crystal; space group; theory; result; experiment
F2NbSe; Immm, no. 71; r2SCAN+rVV10; "ρ_calc 4.70 g/cm3; atomisation energy per atom 5.17 eV/atom"; -
Mg2GeO4; Imma; r²SCAN; volume 10.3 Å^3/atom; Mg2GeO4 (Fd-3m): volume 10.01 Å³/atom (diffraction)
CoCrIrPdPtZn3; P4mm, no. 99; PET-OMat, harmonic, on a structure that the potential relaxed and DFT didn't; "lowest Γ-point optical phonon frequency from a machine-learned potential (negative if imaginary) -70 cm⁻¹; highest Γ-point phonon frequency without LO-TO splitting (machine-learning potential) 294 cm⁻¹; lowest phonon frequency at cell-doubling wavevectors from a machine-learning potential (negative if imaginary) -98 cm⁻¹; most negative phonon frequency (MLIP, 0 if no imaginary modes) -98 cm⁻¹; highest phonon frequency from a machine-learned interatomic potential 294 cm⁻¹"; -
BeSe2Zn; I-42d, no. 122; HSE06; "Heyd–Scuseria–Ernzerhof (HSE06) bulk modulus B 71 GPa; G_HSE06 41 GPa; elastic modulus E at the HSE06 level 103 GPa"; -